InGa2PAs2 (P3m1)
functional: HSE06
calculated band gap: 0.63 eV

B1 aluminum nitride
functional: PET-OMAD-S+D3(BJ) (machine-learned potential)
shear modulus (Hill average): 236.6 GPa
Young's modulus (Hill average): 547.4 GPa
energy relative to the zinc blende structure: 9.73 meV/atom
Poisson's ratio (Hill average): 0.157
longitudinal speed of sound in a polycrystal: 11.77 km/s
transverse speed of sound in a polycrystal: 7.505 km/s
expt.: AlN (P63mc): shear modulus 130.8 GPa, Young's modulus 345 GPa (bulk value), Poisson's ratio 0.25 (ceramic, 298 K); AlN (wurtzite, P63mc): longitudinal speed of sound 10127 m/s, transverse speed of sound 6333 m/s

NiRu3Si8 (Pm-3m)
functional: PET-OMat-S (machine-learned potential)
longitudinal speed of sound in a polycrystal: 6.451 km/s
transverse speed of sound in a polycrystal: 3.049 km/s
elastic Debye temperature: 415.8 K

Ge9Si5 (R3m), -0.8% biaxial strain in the (0001) plane
functional: PBE
volume: 22.3 Å³/atom

nickel stannate (R-3)
functional: r2SCAN
volume: 11.1 Å³/atom

rubidium hafnium chloride (Fm-3m), cell parameters taken from Cs2HfCl6
functional: PBEsol
bulk modulus: 10 GPa

BaPbHf2O6 (P4/mmm)
functional: vdW-DF-cx
remark: doubtful
hole mass (harmonic mean over directions): 1.601 m_e

MgSn3S4 (Pmm2), at 4.5 GPa
functional: LDA
remark: doubtful
density of states within about 0.2 eV of the Fermi level: 0.019 states/eV per atom

Al3As2Sb (P3m1), +1% biaxial (0001) strain at constant perpendicular cell length
functional: r2SCAN
hole mass (harmonic mean over directions): 0.298 m_e
energy relative to the unstrained cell: 2.535 meV/atom
mean in-plane stress, positive in tension: 1.600 GPa

ZrVTi2Si4 (Pmm2)
functional: r²SCAN+rVV10
remark: doubtful: it includes the strain energy of another functional's geometry
energy of formation: -0.48 eV/atom

MnZnO2 (Cm)
functional: PBEsol
mean distance from the Mn site to its 4 nearest neighbours: 2.007 Å

M'-yttrium tantalate, initialized in the P2/c phase
functional: SevenNet-l3i5+D3(BJ) (machine-learned potential)
volume: 12.4 Å³/atom
expt.: volume 12.22 Å³/atom (diffraction)

HCoSe2 (Cmcm), under 2.5 GPa
functional: PBEsol
density of states within about 0.2 eV of the Fermi level: 0.392 states/eV per atom

Ca6P3Br2Cl (P31m)
functional: PET-OMAD-S (machine-learned potential)
volume: 28.7 Å³/atom

VPtS4 (P2/m), on the lattice of VPtSe4
functional: PBE
density of states within about 0.2 eV of the Fermi level: 0.482 states/eV per atom
spin polarisation near the Fermi level: 65.10 %
largest spin moment on one atom: 1.592 μB

CaCdAsI (Pmm2), +3% uniaxial strain along [001], other dimensions held
functional: MACE-MPA-0 (machine-learned potential)
energy relative to the unstrained cell: 3.194 meV/atom
uniaxial stress, positive in tension: 0.886 GPa

zinc-blende BP (F-43m), +3% uniaxial strain along [111], other dimensions held
functional: GFN1-xTB (tight binding)
energy relative to the unstrained cell: 11.97 meV/atom
uniaxial stress, positive in tension: 10.37 GPa

ZrSiC2 (P3m1)
functional: WC
remark: doubtful
mean electron mass: 0.71 m_e

TaVRe (Imma)
functional: PBEsol
density: 15.09 g/cm³
mean distance to the nearest neighbour: 2.663 Å
lattice constant a: 5.029 Å
lattice constant b: 5.146 Å
lattice constant c: 7.113 Å
mean distance from the Ta site to its 16 nearest neighbours: 3.005 Å

lithium bismuthide (P6_3/mmc)
functional: PBEsol
volume: 19.3 Å³/atom

Cd2TiO4 (Pbam), cell parameters taken from Cd2SnO4
functional: PBE
lowest optical phonon at the zone centre (negative if imaginary): -245.3 cm⁻¹

LuMn6Sn6 (P6/mmm), cell parameters taken from LuRe6Sn6
functional: PBEsol
mean distance to the nearest neighbour: 2.791 Å
mean distance from the Mn site to its 10 nearest neighbours: 2.780 Å

Y2ScAlN4 (R-3m), +0.5% biaxial strain in the (10-10) plane
functional: PBE
energy relative to the unstrained cell: 0.638 meV/atom
mean in-plane stress, positive in tension: 1.678 GPa

cubic copper chromite
functional: HSE06
calculated band gap: 0.00 eV